* Sb2Se2Te, sheet: DFT-r2SCAN (remark: doubtful) ionization potential (IP) 5.57 eV
* AgPtRu2 [P3m1], +3% biaxial strain parallel to (0001): DFT-r2SCAN volume 15.4 Å3/atom
* Zn2STe [P3m1]: PBE+D3(BJ) (remark: without LO-TO splitting) highest optical phonon frequency at Γ 299 cm^-1
* RuGe [P6_3/mmc], from an initial WZ structure: PET-OMat-S (machine-learned potential) energy relative to the P213 phase 511.1 meV per atom
* BiSb3S6, sheet, ΔL/L_0 = +2% along the in-plane direction orthogonal to a shortest lattice vector, other dimensions clamped: DFT (LDA) calculated band gap E_g 1.44 eV
* PbHgBa [C2/m], +1.5% biaxial strain parallel to (001): DFT-PBEsol volume 32.6 Å3/atom
* Cd3SeTe2 [P-3m1], under 1 GPa pressure: optB86b-vdW volume 25.8 Å3/atom
* V2Pb2CaO7 [Cmc2_1]: DFT-r2SCAN largest local magnetic moment (spin contribution) 0.950 μB
* Th2AsO2I [P4mm]: DFT-r2SCAN (remark: without LO-TO splitting) highest optical phonon frequency at Γ 471 cm^-1
* paraelectric NbLiO3: DFT-PBE calculated direct band gap 2.375 eV; vs lab value: NbLiO3 (R3c): smallest direct gap 4.3 eV (single crystal, 298 K, direct transition)
* CdHf2 [I4/mmm]: DFT-r2SCAN (remark: without LO-TO splitting) highest optical phonon frequency at Γ 142 cm^-1
* ScSbSeTe2 [P2_1/m], -3% biaxial strain parallel to (001): r2SCAN+D3(BJ) harmonic mean of the directional hole effective masses 0.523 m_e, energy relative to the unstrained structure 14.38 meV per atom, mean in-plane stress (negative in compression) -2.614 GPa
* Nb2O5 [Pbam]: r2SCAN+rVV10 (remark: doubtful: it includes the strain energy of another functional's geometry) E_f -2.86 eV per atom; vs lab value: Nb2O5 (phase not stated): formation enthalpy -1940 kJ/mol, or -2.872 eV/atom
* ZnGeSn2P4 [I-4]: DFT-PBE volume 24.2 Å3/atom
* CaCdO2 [P-4m2]: DFT-r2SCAN calculated direct band gap 2.071 eV; vs lab value: Cd0.5Ca0.5O (alloy, Fm-3m): optical gap 2.83 eV
* Pt2Sb3 [P6_3/mmc]: SevenNet-0 (machine-learned potential) elastic constant C11 62.29 GPa, elastic constant C12 136.6 GPa, elastic constant C13 75.98 GPa, elastic constant C33 120.6 GPa, elastic constant C44 -0.20 GPa